chalcopyrite CdGeAs2(110), 8.6 Å slab by PW91 (remark: doubtful: it includes the strain energy of another functional's geometry) => surface energy 0.51 J/m²
monoclinic GaTe, 2D slab, layer count 1 by DFT-LDA => electron affinity 3.61 eV
CdO in F-43m, (110) surface, 14.6 Å film by DFT (PBE) => mean distance to the nearest neighbour 2.181 Å, distance between the film's outermost nuclei 12.71 Å, shortest distance between two atoms 2.091 Å
MoSi7C8 in R3m by GFN1-xTB (tight binding) => density of states within about 0.4 eV of the Fermi level 0.129 states/eV per atom
WMoO6 in P4cc, Ta substituting for Mo, 1 in 4 by DFT (PBEsol) (remark: doubtful: the cells may differ in a second way, such as a distortion that only some of them made, so their differences needn't come from the stated change) => lattice constant a 5.322 Å, change in volume per atom 4.341 %
AlBNP in P3m1, Ge substituting for Al, 1 in 9 by PBE+D3(BJ) => lattice constant a 3.159 Å, lattice constant c 6.399 Å, mean distance from the doped site to its 3 nearest neighbours 1.829 Å, change in volume per atom -1.202 %
monoclinic Ag4Cs2Cl4IBr in Pm, No. 6 by DFT (PBE) => mean electron effective mass 0.46 electron masses
SiC in P63/mmc by DFT (PBEsol) => volume 8.3 Å³ per atom [experimental value: SiC (R3m): volume = 10.34 Å³/atom (diffraction)]
monoclinic Mg2Cs2Cl3I3 in Pm, No. 6 by DFT (PBEsol) => calculated band gap 3.72 eV
monoclinic ordered Hf0.5Zr0.5O2(001) in P21, No. 4, 5.2 Å slab by WC => calculated band gap 3.39 eV
B1 MnO, neutral vacancy on the O sublattice, 32 atoms/cell by DFT (PBEsol) (remark: not the ground state) => mean outward shift of the defect site's first shell of neighbours -0.086 Å, largest shift of a host atom 0.086 Å
rhombohedral Ti4CN3(11-20) in R-3m, No. 166, 4.5 Å slab by DFT (PBEsol) => work function 3.60 eV
tetragonal Al4CuRh in I422, No. 97 by DFT-LDA (remark: doubtful) => density of states within about 0.2 eV of the Fermi level 0.367 states/eV per atom
LiFe6Ge4 in R-3m, (0001) surface, 19.1 Å film by DFT (PBEsol) => mean distance to the nearest neighbour 2.426 Å, distance between the film's outermost nuclei 17.87 Å, shortest distance between two atoms 2.408 Å
TiVS2, (010) film, about 12 Å thick (on the ordered crystal's own axes) by DFT (PBEsol) => work function 2.99 eV
hexagonal InTe in P63/mmc, No. 194, As substituting for Te, 1 out of 16 by HSEsol => calculated gap between filled and empty levels 0.000 eV
trigonal TaGeSi(0001) in P3212, No. 153, 4.4 Å slab by DFT (PBEsol) => work function 4.34 eV
tetragonal PdPtFe2 in I4/mmm, No. 139 by DFT (PBE) => density of states within about 0.2 eV of the Fermi level 0.624 states/eV per atom, mean Fermi velocity 4.521 10⁵ m/s, spin polarisation near the Fermi level -44.28 %, largest spin moment on one atom 3.030 μB
rhombohedral BiSbSeTe2 in R3m, No. 160, 2D slab, 3-layer slab by r2SCAN meta-GGA (remark: doubtful) => electron affinity 4.35 eV
antifluorite Ir2P, Sb substituting for P, 1 out of 8 by DFT (PBE) => density of states within about 0.4 eV of the Fermi level 0.364 states/eV per atom
WB in C2/c, neutral O interstitial, 32-atom cell, W-rich by vdW-DF-C09 (remark: doubtful: it includes the strain energy of another functional's geometry) => formation energy 2.01 eV
Hf3ScGa2Al2 in C2/m by DFT (PBE) => density 8.549 g/cm³, mean distance to the nearest neighbour 2.962 Å, lattice constant a 10.18 Å, lattice constant b 6.060 Å, lattice constant c 6.059 Å, β of the conventional cell 126.5 °
tetragonal PbZr2SiO8 in I-4m2, No. 119 by SevenNet-l3i5 (machine-learned potential) (remark: doubtful: the cell and its end members may not have kept one structure) => energy of mixing from ZrSiO4 and ZrPbO4 in the I41/amd structure 64.89 meV/atom
monoclinic PtFeSi2(001) in P21, No. 4, 14.0 Å slab by DFT (PBE) (remark: doubtful) => work function 4.96 eV
WZ InP(10-10), 10.8 Å slab by HSE06 hybrid DFT => calculated band gap 1.80 eV [experimental value: InP (P63mc): band gap = 1.42 eV (nanostructure, 300 K, photoluminescence)]
trigonal HgCd2S2Se in P3m1, No. 156 by HSE06@PBE => calculated band gap 0.96 eV
monoclinic GeSi2N4 in Cc, No. 9, Bi substituting for Ge, 1 out of 4 by DFT (PBE) => lattice constant a 6.647 Å, lattice constant b 9.606 Å, lattice constant c 5.789 Å, mean distance from the doped site to its 4 nearest neighbours 2.173 Å, change in volume per atom 5.028 %
hexagonal Ti4GaC2Bi in P-6m2, No. 187, neutral vacancy on the Bi sublattice, supercell size: 32 atoms, reference: pure elements by DFT (PBE) (remark: doubtful) => formation energy -0.72 eV
hexagonal ordered Sr0.5Ca0.5Mg2(10-10) in P63mc, No. 186, 11.0 Å slab by DFT (PBEsol) => density of states within about 0.2 eV of the Fermi level 0.868 states/eV per atom
monoclinic Al2HgTe4 in C2, No. 5 by MACE-MPA-0+D3(BJ) (machine-learned potential) => volume 32.2 Å³ per atom
sapphire (Al2O3) by DFT (PBE) => elastic constant C44 131.6 GPa, Poisson's ratio (Hill average) 0.238, longitudinal speed of sound in a polycrystal 10.51 km/s, transverse speed of sound in a polycrystal 6.157 km/s, elastic Debye temperature 986.1 K [experimental value: C44 = 147.2 GPa (sapphire, single crystal), Poisson's ratio = 0.22 (α), longitudinal speed of sound = 10.84 km/s (corundum), transverse speed of sound = 6.37 km/s (corundum), Debye temperature = 1038.1 K (α-Al2O3, 300 K, from elastic constants, Hill average of single-crystal constants, ultrasonic pulse)]
monoclinic ordered GaSe0.25S0.75 in Cm, No. 8, 2D slab, 3-layer slab by PBEsol+D3(BJ) (remark: doubtful) => electron affinity 3.95 eV